{"formula": "RuIr3", "sg": "Fmmm", "xc": "mBEEF", "atomic volume [Å3/atom]": 13}
{"formula": "MoSiTi", "sg": "P4/nmm", "xc": "HISS", "remark": "without LO-TO splitting", "top zone-centre optical mode [cm-1]": 427}
{"formula": "NaLiK2S2", "sg": "C2", "xc": "B1WC", "calculated band gap E_g [eV]": 3.3}
{"formula": "Al2CO", "sg": "R-3m", "xc": "PET-OMat-S (machine-learned potential)", "bulk modulus K [GPa]": 183}
{"formula": "Ga2STe2", "sg": "Imm2", "case": "under 2 GPa", "xc": "GGA-PBEsol", "atomic volume [Å3/atom]": 26}
{"formula": "V2TiSiC4", "sg": "P3m1", "case": "+2.25% uniaxial strain along [0001], other dimensions held", "xc": "r²SCAN", "remark": "without LO-TO splitting", "top zone-centre optical mode [cm-1]": 714}
{"formula": "CrCu2Pd", "sg": "P4/mmm", "xc": "GGA-PBEsol", "bulk modulus K [GPa]": 162}
{"formula": "Al2BaCd2", "sg": "I4/mmm", "xc": "HSE", "N(E) within ~0.2 eV of E_F [states/eV per atom]": 0.361, "modulus of rigidity (Hill average) [GPa]": 17.61, "VRH Young's modulus [GPa]": 46.52, "C11 [GPa]": 79.90, "C12 [GPa]": 9.40, "C13 [GPa]": 36.00}
{"formula": "rhombohedral Bi", "sg": "R-3m", "case": "biaxially strained by -0.8% in the (11-20) plane", "xc": "GGA-PBEsol", "atomic volume [Å3/atom]": 34, "lab value": "unstrained Bi (R-3m): volume = 35.39 Å³/atom (diffraction)"}
{"formula": "rocksalt CTi", "sg": "Fm-3m", "xc": "PBEsol+DMFT", "largest lasting magnetic moment of any d shell in the paramagnetic regime [μB]": 0.045, "maximum instantaneous local moment of a d shell [μB]": 1.484, "quasiparticle mass enhancement factor m*/m_b": 1.038}
{"formula": "Be2SSe", "sg": "P-4m2", "case": "under 1.5 GPa", "xc": "GGA-PBEsol", "atomic volume [Å3/atom]": 15}
{"formula": "Nb6MoW3", "sg": "Amm2", "xc": "GGA-PBEsol", "N(E) within ~0.2 eV of E_F [states/eV per atom]": 0.776}
{"formula": "N8Sn5Zr", "sg": "R-3m", "xc": "DD-RSH-CAM", "calculated band gap E_g [eV]": 1.8}
{"formula": "SrMo2O4", "sg": "I41/amd", "xc": "GGA-PBEsol", "magnetic moment per atom [μ_B/atom]": 0.0}
{"formula": "scheelite-type LuO4V", "sg": "I4_1/a", "case": "biaxially strained by +2.4% in the (110) plane", "xc": "GGA-PBEsol", "calculated lowest direct bandgap [eV]": 2.444, "lab value": "unstrained LuO4V (I41/amd): band gap = 3.8 eV (single crystal)"}
{"formula": "1T-HfS2", "sg": "P-3m1", "case": "+1% biaxial strain in the (0001) plane", "xc": "LDA", "remark": "without LO-TO splitting", "top zone-centre optical mode [cm-1]": 338, "lab value": "unstrained HfS2 (1T, P-3m1): highest zone-centre phonon = 337.4 cm⁻¹ (single crystal, 300 K, Raman scattering)"}